Calculated properties

According to r2SCAN with independent particles and HSE06's gap, where absorption reaches 1 per μm, tetragonal Ag2 K1 P1 S4 (space group I4̄2m) (gap: HSE06, wavelength: 1064, thickness: 500) (remark: by direct transitions alone, 1.15 eV above the indirect gap) has a photon energy at which absorption reaches 1 per μm of 3.44 eV. According to hybrid DFT (HSE06), wurtzite-derived Mg₂SbN₃ (space group Cmc2₁) has a calculated band gap of 1.99 eV. At the DFT (r2SCAN) level, YB7O12 (space group P-3) shows a static dielectric constant of 5.4. According to DFT (r2SCAN), hexagonal Be1 Ca1 Si1 (space group P6̄m2) has a plasma energy in r2SCAN of 3.39 eV, a resistivity at 300 K of a square wire 8 nm wide in r2SCAN of 49.0 μΩ cm, a phonon-limited resistivity at 77 K by Ziman's formula in r2SCAN of 3.05 μΩ cm, a rise of the phonon-limited resistivity with temperature at 300 K in r2SCAN of 0.43 % per K, a Drude lifetime of the electrons at 300 K in r2SCAN of 12.4 fs and a ratio of the highest to the lowest resistivity by direction in r2SCAN of 1.77. According to r2SCAN+rVV10, orthorhombic Ag1 Hg1 Rb1 S2 (space group Cmme) (remark: without LO-TO splitting) has a highest zone-center phonon of 330 cm⁻¹. At the phonons at Γ and the response to a field (r2SCAN) level, trigonal Al1 Ba1 H1 Si1 (space group P3m1) shows a static permittivity, as AMSET was given it of 17.6 and a polar phonon's effective energy of 36 meV. According to DFT (PBE), trigonal Mg2 S2 Se3 Zr2 (space group P3̄m1) has a density of 4.34 g/cm³, an energy above competing phases of 153 meV/atom, a cohesive energy of 4.54 eV/atom and a states at Fermi level of 0.71 per eV per atom. At the hybrid DFT (HSE06) level, ScPO4 (space group Cmcm) shows a calculated band gap of 6.15 eV. Experimentally, ScPO4 (I41/amd) has an optical gap of 7.0 eV (single crystal, excitonic). At the at 0 K, r2SCAN+rVV10 level, rhombohedral Br1 H1 I1 Rb1 (space group R3m) shows a largest clamped Pockels coefficient r of 11.97 pm/V, a largest clamped n³r of 60.9 pm/V and a clamped n³r over the permittivity along the field in the best direction of 5.69 pm/V. At the DFT (r2SCAN) level, Suzuki-type Na₆MgCl₈ shows a calculated band gap of 6.08 eV. At the hybrid DFT (HSE06) level, tetragonal Ca6 N2 Se1 Si1 (space group P4/mmm) shows a calculated band gap of 0.97 eV. At the DFT (PBEsol) level, rhombohedral Ca2 Ga1 Rh3 (space group R3̄m) shows a density of 7.32 g/cm³ and a states at Fermi level of 0.45 per eV per atom.